Calculated properties

ordered In0.5AlGa0.5O3 (R3, No. 146) / PBE / length of lattice vector a: 5.069 angstrom / cell length c: 13.49 angstrom / density ρ: 5.549 g/cm^3 / mean nearest-neighbour distance: 1.926 angstrom / minimum distance from O to its nearest neighbors: 1.888 angstrom / first-shell O bond distance (max.): 2.095 angstrom
Fe2GeO4 (Fd-3m, No. 227), +1.2% equibiaxial strain in (110) / PBEsol / density of electronic states g(E) within roughly 0.4 eV on either side of the Fermi level: 0.464 states/eV per atom / spin polarization near E_F: -98.85 % / maximum local spin moment: 3.577 Bohr magnetons / total energy per atom referenced to zero strain: 1.903 meV per atom / mean biaxial stress (tension positive): 2.747 GPa; vs lab value: Fe2GeO4 (Fd-3m): ordered moment = 3 μB (for Fe, give or take 0.1, in a non-coplanar order with six propagation vectors, by neutron diffraction, on a single crystal)
Mg3ZnO4 (P-43m), -1.5% biaxial strain in the (001) plane, other dimensions held / HSE06@PBE / calculated E_g (direct): 4.445 eV
ordered GaP0.5As0.25Sb0.25 (P-42m, No. 111) / MACE-MPA-0+D3(BJ) (machine-learned potential) / atomic volume: 22.8 Å³ per atom
Fe2MnNi5Pt4 (Pmm2, No. 25), +2% equibiaxial strain in (100) / LDA / total magnetic moment per atom: 1.14 μ_B/atom
ScGaO3 (P63/mmc), +2% uniaxial strain along [0001] / PBEsol / length of lattice vector a: 3.270 angstrom / cell length c: 11.97 angstrom / density ρ: 4.875 g/cm^3 / mean nearest-neighbour distance: 1.977 angstrom / minimum distance from Sc to its nearest neighbors: 2.140 angstrom / first-shell Sc bond distance (max.): 2.140 angstrom
Al2BN6Sc3 (P3m1, No. 156), fixed Ga3Al2BN6 cell / PBE / m_h* (harmonic average over directions): 1.386 m0
Cu3Ti2V (P3m1, No. 156), pressurized to 2 GPa / LDA / density of electronic states g(E) within roughly 0.2 eV on either side of the Fermi level: 0.864 states/eV per atom
O8TaTi3 (Cmmm, No. 65) / PET-OMat-S (machine-learned potential) / atomic volume: 11.1 Å³ per atom
ordered Ga1.5Al0.5O3 (Cm, No. 8), -3.6% [010] uniaxial strain, lateral dimensions fixed / PBE / electron effective mass: 0.28 m0
BeFeNi2 (P4/mmm) / LDA / density of electronic states g(E) within roughly 0.2 eV on either side of the Fermi level: 0.580 states/eV per atom / spin polarization near E_F: -27.65 % / maximum local spin moment: 2.455 Bohr magnetons
hexagonal Na3Sb (P63/mmc, No. 194) / PBEsol / calculated E_g (direct): 0.358 eV; vs lab value: band gap = 1.1 eV (α)
Mg3Sr (P63/mmc, No. 194), +0.75% equibiaxial strain in (0001) / PBEsol / atomic volume: 29.4 Å³ per atom
Al3B5N8 (P3m1), at 1 GPa / PBE+D3(BJ) / relative volume variation: -2.614 %
H2MnO2, sheet, +1% biaxial strain in its plane / PW91 (remark: without LO-TO splitting) / top zone-centre optical mode: 3650 cm^-1
AsInPSb (Pmm2, No. 25) / PBE (remark: doubtful: it relaxed to a cell whose proportions differ from the given one's by over 8%) / density of electronic states g(E) within roughly 0.2 eV on either side of the Fermi level: 0.198 states/eV per atom / avg. Fermi velocity v_F: 9.419 10⁵ m/s